First-principles data

We ran DFT-PBEsol on Hf3TiTe2 [C2/m] and found that its formation enthalpy is -0.52 eV atom⁻¹.

We ran DFT-r2SCAN on cubic BaCe2O4 [Fd-3m] and found that its shear modulus G is 27 GPa and its Young's modulus E is 75 GPa.

When tetragonal NaBaH3 [I4/mcm] is calculated with G0W0 with the Bethe-Salpeter equation (from r²SCAN), the calculated optical energy gap from BSE on top of G0W0 is 4.04 eV, the lowest direct excitonic transition energy from G₀W₀ and the Bethe–Salpeter equation is 4.04 eV and the calculated Eb of the optical-gap exciton is 0.33 eV.

When Ba2GdWO6 [Fm-3m] is calculated with DFT-r2SCAN, the shear modulus G is 70 GPa and the Young's modulus E is 182 GPa.

When tetragonal Nb8SeS [P4/nmm] is calculated with r²SCAN+rVV10, the volume per atom is 18.0 Å^3/atom.

When tetragonal Gd2O2IBr [P4mm] is calculated with r²SCAN+rVV10, the highest magnetic moment on any atom is 6.85 Bohr magnetons, the volume magnetization μ0M is 0.00 T and the FM stabilisation energy against the most favourable competing order is -5 meV per magnetic atom.

We ran DFT-r2SCAN on tetragonal ThMnAl [P4/nmm] and found that its formation enthalpy is -0.24 eV atom⁻¹.

When hexagonal BaTiS3 [P6_3mc] is calculated with HSEsol, the magnetic moment is 0.00 μB per atom.

We ran DFT-r2SCAN on monoclinic NaAg(NO2)2 [Cm] and found that its volume per atom is 13.7 Å^3/atom. When NaAg(NO2)2 (F222) is measured, the volume is 14.32 Å³/atom (diffraction).

We ran DFT-PBE on cubic Gd4Ir3 [I-43d] and found that its magnetic moment is 0.00 μB per atom.

When cubic CsTiO2 [Fd-3m] (double counting: fixed, kelvin: 600) is calculated with PBEsol+DMFT at 600 K with a fixed double counting, paramagnetic, the PM-state E_gap (DMFT) is 0.0 eV, the m*/m_band (DMFT) is 2.0, the Sommerfeld coefficient γ per formula unit from DMFT is 19.5 mJ/(mol K²), the largest long-lived local moment along one axis in paramagnetic DMFT is 0.6 Bohr magnetons and the max. local √⟨m_z²⟩ (DMFT) is 1.42 Bohr magnetons.

We ran DFT-r2SCAN on cubic GdRu3C [Pm-3m] and found that its mass density is 10.98 g cm⁻³, its energy relative to competing phases is 41 meV/atom, its atomisation energy per atom is 6.28 eV atom⁻¹ and its total DOS at the Fermi energy is 0.49 per eV per atom.